First-principles data

When ZrMo3S6Te2 [P3m1] is calculated with HSE06+D3(BJ), the volume is 19 Å³ per atom.
We ran r2SCAN-L on ZrB [Cmcm] and found that its volume is 14 Å³ per atom.
When HfTaN [Cmmm] is calculated with DFT-PBEsol, the volume is 14 Å³ per atom.
When Sr2LaHfO6 [C2/m] is calculated with OFR2, the volume is 15 Å³ per atom.
We ran DFT-HSE06 on TiAu4Al [Cmmm] and found that its volume is 16 Å³ per atom.
We ran optB88-vdW on HfMoSe2Te2 [P-6m2] and found that its volume is 25 Å³ per atom.
We ran DFT-r2SCAN on Sc4As3Te [Cmmm] and found that its volume is 22 Å³ per atom.
When ordered Sc0.5Al0.5N [P-4m2] is calculated with DFT (LDA), the volume is 12 Å³ per atom.
When ordered AlTe0.75Se0.25At [P1] is calculated with HSE06+D3(BJ), the volume is 34 Å³ per atom.
When NbSn3S8 [P-3m1] is calculated with HSE06+D3(BJ), the volume is 21 Å³ per atom.
We ran DFT-PBEsol on GdScO3 [Pnma] (+1% uniaxial strain along [100]) and found that its volume is 12 Å³ per atom. Experiment gives unstrained GdScO3 (Pnma) a volume of 12.47 Å³/atom (diffraction).
We ran DFT-HSE06 on BaCu2Bi2 [P4/nmm] and found that its volume is 26 Å³ per atom.